First-principles data

Q: What does DFT (LDA) give for Sc on the Lu site in B2 LuIr (space group Pm-3m, No. 221) (25% Sc substitution) (remark: doubtful)?
A: The electronic DOS in a window of about ±0.4 eV centered on the Fermi energy is 0.380 states/eV per atom.

Q: What does DFT-r2SCAN give for a neutral Mo vacancy (site 1 of 2) in Mo3CrN4 (space group P-6m2) (32-atom cell, from the pure elements)?
A: The formation enthalpy is 1.41 eV.

Q: What does vdW-DF-C09 give for Ag substituting for Au in SrAuSi3 (space group I4mm) (1 in 5) (remark: doubtful: it includes the strain energy of another functional's geometry)?
A: The substitution energy is 0.81 eV.

Q: What does DFT-r2SCAN give for the (010) surface of NaCdSb (space group Pnma) (9.4 Å film)?
A: The ionization potential (IP) is 3.94 eV.

Task: estimate the DFT-r2SCAN result for a (001) slab of Li4NH (lithium nitride hydride) (space group I4_1/a, No. 88) (t_film = 9.8 Å).
Answer: E_surf 0.88 J m⁻²

Task: estimate the HSE06@PBE result for a (010) slab of Al2 Li1 Na1 O4 (space group C2/m, No. 12) (t_film = 7.1 Å).
Answer: calculated electronic band gap 4.77 eV

Q: What does DFT-PBEsol give for a (100) slab of Ge1 Pd1 Ru1 Si1 (space group P2_1, No. 4) (t_film = 4.8 Å) (remark: doubtful: the cells may differ in a second way, such as a distortion that only some of them made, so their differences needn't come from the stated change)?
A: The electronic DOS in a window of about ±0.2 eV centered on the Fermi energy is 0.368 states/eV per atom.

Task: estimate the HSE06@PBE result for a 2D sheet of Br4 Pb1 Sn1 (space group C2/m, No. 12) (2 layers thick).
Answer: ionization potential (IP) 6.98 eV

Q: What does DFT-PBEsol give for a (11-20) slab of Ca2N (dicalcium nitride) (space group R-3m, No. 166) (t_film = 3.6 Å)?
A: The E_surf is 0.68 J m⁻².

When BAs (F-43m) is measured, the volume is 13.63 Å³/atom (diffraction).
Task: estimate the DFT (LDA) result for zincblende boron arsenide.
Answer: cell volume per atom 13.2 Å3/atom

Task: estimate the PET-OMat-S+D3(BJ) (machine-learned potential) result for Cd3 S4 Zn1 (space group Pmm2, No. 25).
Answer: bulk modulus B 62 GPa

Task: estimate the MACE-MPA-0 (machine-learned potential) result for the (010) surface of Y2Sc3N5 (space group Immm) (9.3 Å film).
Answer: E_surf 1.17 J m⁻²